First-principles data

When the hafnium molybdenum nitride HfMo3N4 [P2/m] (sheared by +4.5% between the [001] and [010] axes) is calculated with r2SCAN meta-GGA, the density of states N(E) averaged over approximately E_F ± 0.2 eV is 0.418 states/eV per atom, the ΔE vs. the undeformed cell is 15.90 meV/atom and the shear stress τ is 10.82 GPa. When BN [Fmm2] (+1.5% biaxial strain in the (010) plane, other dimensions held) is calculated with GFN1-xTB (tight binding) (remark: without LO-TO splitting), the ω_max(Γ) is 1168 cm-1. Experimentally, unstrained BN (hexagonal, AA' stacking, P63/mmc) has a highest zone-centre phonon of 1367 cm⁻¹ (infrared spectroscopy). We ran r2SCAN meta-GGA on the rubidium indium copper chloride Rb2InCuCl6 [Fm-3m] (+2.4% biaxial strain parallel to (001), zero out-of-plane strain) and found that its ΔE vs. the undeformed cell is 4.686 meV/atom and its half-trace of the in-plane stress tensor (compression negative) is 1.084 GPa. When the cadmium zinc selenide Cd5ZnSe6 [R3] is calculated with DFT (PBE), the CBM effective mass is 0.06 m0.